First-principles data

Task: estimate the DFT (PBEsol) result for ZrPd2RuSi4 (Pm, monoclinic).
Answer: calculated band gap Eg 0.00 eV

Q: What does DFT (PBEsol) give for MgTiO3 (R-3, rhombohedral) (R-3-type order, 62% pairs of dissimilar atoms)?
A: The energy relative to the R-3 ordering with 25% unlike pairs is 85.72 meV per atom.

Q: What does PBEsol+U give for BaCuNiF6 (C2, monoclinic)?
A: The magnetic moment is 0.22 Bohr magnetons per atom.

Q: What does hybrid DFT (HSE06) give for Cd5HgS3Te3 (Cm, monoclinic) (-0.8% (001) biaxial strain)?
A: The calculated band gap Eg is 1.08 eV.

Task: estimate the r2SCAN+rVV10 result for Nb5Ru (P4/mmm, tetragonal).
Answer: density of states within about 0.2 eV of the Fermi energy 0.729 states/eV per atom

In experiments on CdS (P63mc), the band gap is 2.42 eV (wurtzite, at Γ).
Task: estimate the hybrid DFT (HSE06) result for hexagonal CdS (from an initial WZ structure).
Answer: calculated band gap Eg 2.29 eV

Task: estimate the DFT (r2SCAN) result for Mg2GeO4 (C2/m, monoclinic).
Answer: electron effective mass 0.35 m_0

Q: What does DFT (PBEsol) give for PbIrF6 (R-3)?
A: The magnetic moment is 0.12 Bohr magnetons per atom.

Task: estimate the rVV10 result for CTe2 (Pbcn, orthorhombic) (remark: doubtful).
Answer: electron effective mass 0.59 m_0

Q: What does EAM (force field) give for Ta3Mo5 (Imm2, orthorhombic)?
A: The bulk elastic modulus is 235 GPa.

Q: What does DFT (r2SCAN) give for Sc5SiSeS3 (Cm) (-3.6% biaxial strain in the (010) plane)?
A: The density of states within about 0.2 eV of the Fermi energy is 0.387 states/eV per atom and the mean in-plane normal stress in the tension-positive convention is -10.73 GPa.

As measured, unstrained TiO2 (anatase, I41/amd) has a hole mass of 0.8 m_e (298 K).
Q: What does GLLB-SC give for baddeleyite-type TiO2 (P21/c, monoclinic) (+3% strain along [010], no Poisson relaxation)?
A: The hole effective mass (harmonic mean over directions) is 1.238 m_0.

Q: What does GLLB-SC give for HfS3 (P21/m, monoclinic)?
A: The electron effective mass is 0.63 m_0.

Q: What does DFT (r2SCAN) give for Fe3Pt4Si (I4/mmm, tetragonal) (keeping the Fe3Co4Si lattice)?
A: The C44 is 147.4 GPa and the largest local magnetic moment (spin contribution) is 2.861 μB.

Task: estimate the DFT (PBEsol) result for Nb3MoAs6 (Cm, monoclinic).
Answer: density of states within about 0.2 eV of the Fermi energy 0.353 states/eV per atom

Task: estimate the DFT (r2SCAN) result for Pb2CdS2Se (C2/m, monoclinic) (remark: doubtful).
Answer: electron effective mass 0.20 m_0

Q: What does PET-MAD-S 1.6 (machine-learned potential) give for Y4Ag3In (P4/mmm, tetragonal)?
A: The lowest zone-center optical phonon frequency (negative if imaginary) is 46.47 cm⁻¹.

Q: What does hybrid DFT (HSE06) give for MgTi2Pt4Zn (R-3m, rhombohedral)?
A: The density of states within about 0.2 eV of the Fermi energy is 0.508 states/eV per atom.

Q: What does LMBJ give for RbMg4Sb3 (P4/mmm, tetragonal) (remark: doubtful)?
A: The electron effective mass is 0.31 m_0.

Q: What does DFT (LDA) give for SnTaVS6 (P-31m, trigonal) (remark: not the ground state; doubtful: it includes the strain energy of another functional's geometry)?
A: The E_form is -0.80 eV/atom.

Task: estimate the PET-OMat-S (machine-learned potential) result for Ru2MoAl7Co (Cm, monoclinic).
Answer: lowest zone-center optical phonon frequency (negative if imaginary) 75.64 cm⁻¹

Q: What does MACE-MPA-0 (machine-learned potential) give for FePd5Sb (P4/mmm, tetragonal) (under uniaxial strain of -2.25% in the [110] direction)?
A: The total energy per atom referenced to zero strain is 3.873 meV per atom and the uniaxial stress σ (positive in tension) is -3.449 GPa.

Q: What does HSE06+D3 give for ZrSn2S4Se2 (C2/m, monoclinic) ((001) biaxial strain, ε∥ = +3%, ε⊥ = 0)?
A: The mean NN distance is 2.617 Å, the shortest S–X distance (X in the first shell) is 2.585 Å and the first-shell S bond distance (max.) is 2.623 Å.

In the lab, TaS2 (phase not stated) shows a formation enthalpy of -84.6 kcal/mol, or -1.22 eV/atom (298 K).
Q: What does HSE06+D3(BJ) give for 1T-TaS2 (P-3m1, trigonal)?
A: The E_form is -1.25 eV/atom.

Q: What does DFT (r2SCAN) give for Ta2RhPt (Cmmm, orthorhombic)?
A: The density of states within about 0.2 eV of the Fermi energy is 0.638 states/eV per atom, the average band velocity magnitude at EF is 6.011 10⁵ m/s, the GH is 108.1 GPa, the VRH-averaged elastic modulus E is 285.1 GPa, the ν (Hill average) is 0.319 and the longitudinal sound velocity vl (polycrystalline) is 4.859 km/s.

Q: What does DFT (r2SCAN) give for Mg8SeTe7 (Fmm2, orthorhombic) (+1.5% (100) biaxial strain)?
A: The hole effective mass (harmonic mean over directions) is 0.715 m_0, the total energy per atom referenced to zero strain is 3.001 meV per atom and the mean in-plane normal stress in the tension-positive convention is 0.988 GPa.

In experiments on unstrained Fe3S4 (Fd-3m), the saturation moment per atom is 0.5343 μB (powder, 5 K, magnetometry).
Q: What does hybrid DFT (HSE06) give for Fe3S4 (R-3m, rhombohedral) (keeping the Bi3S4 lattice)?
A: The magnetic moment is 1.68 Bohr magnetons per atom.

Task: estimate the DFT (r2SCAN) result for Au2GeSe3 (Cc, monoclinic) (remark: doubtful).
Answer: electron effective mass 1.10 m_0

Q: What does MACE-MPA-0 (machine-learned potential) give for MgLa3Ru (Pm-3m)?
A: The lowest zone-center optical phonon frequency (negative if imaginary) is 43.98 cm⁻¹.

Q: What does hybrid DFT (HSE06) give for Ba3CdO4 (Cmmm, orthorhombic) (keeping the Ba3SrO4 lattice)?
A: The calculated minimum direct energy gap is 2.910 eV.

Task: estimate the optPBE-vdW result for Cd5Zn3Se6Te2 (R3m, rhombohedral).
Answer: calculated band gap Eg 0.00 eV

Task: estimate the DFT (PBEsol) result for LiHf2Cl6 (P-31m, trigonal).
Answer: volume 20.9 Å^3/atom